First-principles data

1. ClOV (Pmmn): RPBE total magnetic moment per atom 0.67 μ_B/atom
2. ordered MgCl1.5Br0.5 (P-6m2), (11-20)-oriented surface, 8.6 Å film: PBEsol mean distance to the closest neighbouring atom 2.430 Å, vertical distance between the film's topmost and bottommost nuclei 7.819 Å, closest atom–atom distance 2.323 Å
3. SSe5Sn3 (Cm), free-standing 2D crystal, 1 layer: LDA (remark: doubtful) E_vac − E_CBM 5.42 eV
4. r-BN (R3m): r2SCAN+rVV10 volume 8.7 A^3/atom; vs observed: BN (F-43m): volume 5.91 Å³/atom (diffraction)
5. FeMnNi2 (I-4m2), (100)-oriented surface, 3.5 Å film: MEAM (force field) (remark: not the ground state) surface energy σ 1.98 J m-2
6. AlInP6O18 (P1): PBE (remark: doubtful) hole eff. mass (directional harmonic avg.) 3.007 m₀
7. BaSi6N8O (Cm), V substituting for Si (next to 3 N and 1 O), 1 in 12: LDA (remark: doubtful: it includes the strain energy of another functional's geometry) substitution energy 2.41 eV
8. Ir2Pd (I4/mmm), (100)-oriented surface, 6.9 Å film: PBE mean distance to the closest neighbouring atom 2.636 Å, vertical distance between the film's topmost and bottommost nuclei 5.449 Å, closest atom–atom distance 2.594 Å
9. CdS3Zn2 (I-4m2), neutral S vacancy (VS) (next to 4 Zn), 30-atom cell: HSE06 calculated widest band gap in the vicinity of the Fermi level 2.641 eV, calculated highest occupied to lowest unoccupied eigenvalue gap 2.641 eV
10. ordered Sn0.25Ge0.5Si0.25O2 (Imm2), Sb-for-Ge substitution (SbGe) (site 1 of 2), 1 in 6: SCAN (remark: doubtful: it includes the strain energy of another functional's geometry) substitution energy 2.68 eV
11. N2NbV (P3m1), (11-20)-oriented surface, 9.2 Å film: PBEsol mean distance to the closest neighbouring atom 1.885 Å, vertical distance between the film's topmost and bottommost nuclei 7.847 Å, closest atom–atom distance 1.817 Å
12. wurtzite CdS (P63mc), (10-10)-oriented surface, 14.6 Å film: HSE06@PBE VBM depth below vacuum 6.60 eV; vs observed: CdS (P63mc): ionisation energy 7.26 eV (photoemission)
13. Al5GaIn3N9 (P31m), middle pair: PBE binding energy Eb of the defect pair (negative for attraction) 0.009 eV
14. HfZrN2I2 (R3m), sheet, 2 layers: LDA calculated min. direct gap 1.714 eV
15. AlInMg5 (C2/m): PET-MAD-S 1.6 (machine-learned potential) Voigt–Reuss–Hill shear modulus 24.46 GPa, VRH-averaged elastic modulus E 62.03 GPa, maximum phonon frequency at Γ (simulation cell) 308.3 1/cm, ν (Hill average) 0.268, longitudinal wave velocity of the polycrystalline aggregate 5.212 km s⁻¹, transverse wave speed cT in a polycrystalline solid 2.934 km s⁻¹
16. SnSiC2 (P-4m2): PBE (remark: doubtful) static εr 12.5